compound  symmetry  case  theory  formation energy [eV per atom]  observed
Hf2GeTe2  R3m  -  r2SCAN+rVV10  -0.82  -
W2Os5BeB2  P4/mbm  -  DFT (r2SCAN)  -0.20  -
tetragonal CuBS<sub>2</sub>  I-42d, No. 122  -  vdW-DF-cx  -0.42  -
cubic LiTiNiIn  F-43m, No. 216  -  DFT (r2SCAN)  -0.36  -
tetragonal SrAs<sub>2</sub>  I4/mmm, No. 139  -  r2SCAN+rVV10  -0.73  -
rhombohedral Pb<sub>2</sub>(CN<sub>2</sub>)S  R-3m, No. 166  -  r2SCAN+rVV10  -0.17  -
tetragonal Ni<sub>3</sub>BeH  P4/mmm, No. 123  -  DFT (r2SCAN)  -0.17  -
PI3  P63  -  r2SCAN+rVV10  -0.05  formation enthalpy = -10.9 kcal/mol (298 K, relative to white phosphorus)
trigonal InCrSn<sub>2</sub>Se<sub>6</sub>  P-31m, No. 162  -  r2SCAN+rVV10  -0.53  -
kesterite-type Cu<sub>2</sub>ZnSnS<sub>4</sub>  -  -  DFT (r2SCAN)  -0.58  formation enthalpy = -467.6 kJ/mol
tetragonal YIr<sub>2</sub>Si<sub>2</sub>  I4/mmm, No. 139  -  r2SCAN+rVV10  -1.17  -
double perovskite Ba<sub>2</sub>MgReO<sub>6</sub>  -  -  DFT (r2SCAN)  -2.71  -
monoclinic Tl<sub>8</sub>B<sub>2</sub>Se<sub>6</sub>BrCl  Cm, No. 8  -  DFT (r2SCAN)  -0.52  -
tetragonal K<sub>2</sub>NiFeO<sub>4</sub>  I-4, No. 82  -  r2SCAN+U  -1.50  -
rhombohedral AlRhO<sub>3</sub>  R-3, No. 148  -  DFT (r2SCAN)  -2.02  -
tetragonal KRh<sub>2</sub>P<sub>2</sub>  I4/mmm, No. 139  -  r2SCAN+rVV10  -0.83  -
Lu3Ir3H  Pmmm  -  r2SCAN+rVV10  -0.89  -
rhombohedral LiSbO<sub>3</sub>  R3c, No. 161  -  DFT (r2SCAN)  -1.83  -
Nb4TcTe4  I4/m  -  DFT (r2SCAN)  -0.43  -
tetragonal NbAs  I4<sub>1</sub>md, No. 109  -  vdW-DF3-opt2  -0.71  -
monoclinic Ba<sub>4</sub>N<sub>2</sub>Te  P2/m, No. 10  -  r2SCAN+rVV10  -1.02  -
Ca2AlTaO6  P21/c  -  DFT (r2SCAN)  -3.37  -
orthorhombic KSr<sub>2</sub>TaO<sub>5</sub>  Immm, No. 71  -  r2SCAN+rVV10  -3.04  -
orthorhombic NbRhSb  Pnma, No. 62  -  DFT (r2SCAN)  -0.38  -
monoclinic Cr<sub>2</sub>GeSe<sub>4</sub>  C2/m, No. 12  -  r2SCAN+rVV10  -0.61  -
hexagonal Cs<sub>3</sub>PdC<sub>2</sub>  P6<sub>3</sub>22, No. 182  -  DFT (r2SCAN)  0.01  -
Ba2HgO3  P-6m2  -  r2SCAN+rVV10  -2.08  -
trigonal ZnPtUO<sub>6</sub>  P312, No. 149  -  hybrid DFT (HSE06)  -1.89  -
tetragonal MgHfSb  P4/nmm, No. 129  -  DFT (r2SCAN)  -0.52  -
NbO2F  Cc  -  DFT (r2SCAN)  -2.97  -
orthorhombic Pb<sub>2</sub>GaNbO<sub>6</sub>  Cmc2<sub>1</sub>, No. 36  without spin polarization  DFT (r2SCAN)  -2.05  -
cubic CoIrBeSi  F-43m, No. 216  -  DFT (r2SCAN)  -0.60  -